Simulation summary

ZnSr2O2Cl2 in No. 139 by SevenNet-l3i5 (machine-learned potential) (remark: without LO-TO splitting) → top optical phonon 476 cm⁻¹
PdPt3Y4 in No. 123 by PET-OMat-S (machine-learned potential) (remark: without LO-TO splitting) → top optical phonon 195 cm⁻¹
Mo3CrZrHf in No. 160 by HSE06 hybrid DFT (remark: without LO-TO splitting) → top optical phonon 330 cm⁻¹
AgAlO2 in P63/mmc, +1% uniaxial strain along [0001] by r2SCAN meta-GGA (remark: without LO-TO splitting) → top optical phonon 799 cm⁻¹ [measured: unstrained AgAlO2 (3-layer polytype, R-3m): highest zone-centre phonon 711 cm⁻¹ (powder, Raman)]
AlNaCs2F6 in No. 225 by DFT (PBEsol) (remark: without LO-TO splitting) → top optical phonon 521 cm⁻¹
La2ZnPdO6 in R-3 by r2SCAN meta-GGA (remark: without LO-TO splitting) → top optical phonon 634 cm⁻¹
AlBaLiSb2 in No. 119 by DFT (PBEsol) (remark: without LO-TO splitting) → top optical phonon 341 cm⁻¹
Mg2GeO4 in No. 70 by DFT (PBEsol) (remark: without LO-TO splitting) → top optical phonon 769 cm⁻¹ [measured: Mg2GeO4 (Fd-3m): highest zone-centre phonon 777 cm⁻¹ (powder, Raman)]
Pd3W in No. 139 by EAM (force field) (remark: without LO-TO splitting) → top optical phonon 195 cm⁻¹
Be4CsP3 in No. 123, under an applied pressure of 4 GPa by DFT (PBEsol) (remark: without LO-TO splitting) → top optical phonon 632 cm⁻¹
HgYCsBr6 in No. 149, under an applied pressure of 1 GPa by DFT (PBEsol) (remark: without LO-TO splitting) → top optical phonon 204 cm⁻¹
CuNi2Fe in No. 123 by PET-OMat-S (machine-learned potential) (remark: without LO-TO splitting) → top optical phonon 289 cm⁻¹
Ge3Si in No. 51, +3% (010) biaxial strain, out-of-plane dimension fixed by DFT (PBEsol) (remark: without LO-TO splitting) → top optical phonon 371 cm⁻¹
AuAsS2 in No. 6 by SevenNet-l3i5+D3(BJ) (machine-learned potential) (remark: doubtful: it relaxed to a cell whose proportions differ from the given one's by over 8%; without LO-TO splitting) → top optical phonon 406 cm⁻¹
Al2SrO4 in No. 62 by HSE06 hybrid DFT (remark: without LO-TO splitting) → top optical phonon 781 cm⁻¹
Sr7CaAs4 in R3m, on the lattice of Sr7CaP4 by r2SCAN meta-GGA (remark: without LO-TO splitting) → top optical phonon 193 cm⁻¹
hexagonal BN, strained +4.5% in shear between [1-100] and [0001] by GFN1-xTB (tight binding) (remark: doubtful: the differences between the cells may be largely numerical noise or rounding; without LO-TO splitting) → top optical phonon 1254 cm⁻¹ [measured: unstrained BN (hexagonal layered (h-BN), P63/mmc): highest zone-centre phonon 1365 cm⁻¹ (powder, Raman spectroscopy)]
H2HgNCl in Pmma, +1% uniaxial strain along [010] by HSE06+D3 (remark: without LO-TO splitting) → top optical phonon 3402 cm⁻¹
ZnAg2 in No. 139, (100)-plane biaxial strain: +2.4% by optB88-vdW (remark: doubtful: the differences between the cells may be largely numerical noise or rounding; without LO-TO splitting) → top optical phonon 165 cm⁻¹
Ca5SSe4 in No. 71 by r2SCAN meta-GGA (remark: without LO-TO splitting) → top optical phonon 269 cm⁻¹
Al4P2AsSb in No. 156 by PET-OMat-S (machine-learned potential) (remark: without LO-TO splitting) → top optical phonon 421 cm⁻¹
InSrK2 in No. 123 by DFT (PBEsol) (remark: without LO-TO splitting) → top optical phonon 101 cm⁻¹
RhTeS2 in No. 12, (001)-plane biaxial strain: +0.8% by DFT (PBEsol) (remark: without LO-TO splitting) → top optical phonon 359 cm⁻¹
LiNbO3-type ZnTiO3 in R3c, -1.5% biaxial strain in the (0001) plane by DFT (PBEsol) (remark: without LO-TO splitting) → top optical phonon 783 cm⁻¹
hexagonal WC by HSE06 hybrid DFT (remark: without LO-TO splitting) → top optical phonon 645 cm⁻¹
B11 CuTi, (100)-plane biaxial strain: -2.4% by PET-OMAD-S (machine-learned potential) (remark: without LO-TO splitting) → top optical phonon 311 cm⁻¹
CuZnGe in F-43m by vdW-DF3-opt1 (remark: without LO-TO splitting) → top optical phonon 206 cm⁻¹
As2Se3 in C2/m by r²SCAN+D3(BJ) (remark: without LO-TO splitting) → top optical phonon 253 cm⁻¹
CoMg4 in No. 87 by DFT (PBEsol) (remark: without LO-TO splitting) → top optical phonon 297 cm⁻¹
Al6CuAuBa2 in No. 166 by PET-OMat-S (machine-learned potential) (remark: without LO-TO splitting) → top optical phonon 466 cm⁻¹
PdHf2Sb3 in No. 115 by HISS (remark: without LO-TO splitting) → top optical phonon 176 cm⁻¹
SrCaSTe in No. 160 by optB88-vdW (remark: without LO-TO splitting) → top optical phonon 219 cm⁻¹